Calculated properties

MACE-MPA-0 (machine-learned potential) gives SrCaHfTaO6 [I-4] (remark: without LO-TO splitting) a top zone-centre optical mode of 702 cm^-1.
PET-OMat-S (machine-learned potential) predicts that AgCu4PdSn2 [R3m] (remark: without LO-TO splitting) has a top zone-centre optical mode of 170 cm^-1.
rev-vdW-DF2 gives Ge2SSe [Pmn21] (remark: without LO-TO splitting) a top zone-centre optical mode of 291 cm^-1.
rev-vdW-DF2 gives Cd2Ga2O5 [P-3m1] (remark: without LO-TO splitting) a top zone-centre optical mode of 505 cm^-1.
r2SCAN gives TiMo [Pm-3m] (same cell size and shape as WMo) (remark: without LO-TO splitting) a top zone-centre optical mode of 243 cm^-1.
SevenNet-0 (machine-learned potential) gives Mg3Cd5O8 [Pm] (remark: without LO-TO splitting) a top zone-centre optical mode of 515 cm^-1.
SevenNet-l3i5 (machine-learned potential) predicts that WCo7 [P4/mmm] (remark: without LO-TO splitting) has a top zone-centre optical mode of 246 cm^-1.
MACE-MPA-0 (machine-learned potential) predicts that a sheet of MoSeTe (remark: without LO-TO splitting) has a top zone-centre optical mode of 304 cm^-1.
PET-OMat-S (machine-learned potential) gives Sc2In3BN6 [Cm] (remark: without LO-TO splitting) a top zone-centre optical mode of 1063 cm^-1.
PBE gives wurtzite-derived ZnSiN2 (+2% biaxial strain parallel to (010)) (remark: without LO-TO splitting) a top zone-centre optical mode of 880 cm^-1.
PET-OMat-S (machine-learned potential) predicts that MnFePtPd [Pmmm] (remark: not the ground state; without LO-TO splitting) has a top zone-centre optical mode of 231 cm^-1.
PET-MAD-S 1.6 (machine-learned potential) gives AuScSe2 [P3m1] (remark: without LO-TO splitting) a top zone-centre optical mode of 293 cm^-1.
PBE+D3(BJ) gives Al4Se3S [P3m1] (uniaxially strained by +0.5% along [11-20]) (remark: without LO-TO splitting) a top zone-centre optical mode of 470 cm^-1.
PBE predicts that RuSi2 [Fm-3m] (same cell size and shape as CoSi2) (remark: without LO-TO splitting) has a top zone-centre optical mode of 383 cm^-1.
PBEsol predicts that 15R-ZnS (at a pressure of 9 GPa) (remark: without LO-TO splitting) has a top zone-centre optical mode of 383 cm^-1. In the lab, ZnS (F-43m) at ambient pressure shows a highest zone-centre phonon of 277 cm⁻¹ (Raman scattering at room temperature).
PET-OMAD-S (machine-learned potential) predicts that Ta2Rh [I4/mcm] (remark: without LO-TO splitting) has a top zone-centre optical mode of 308 cm^-1.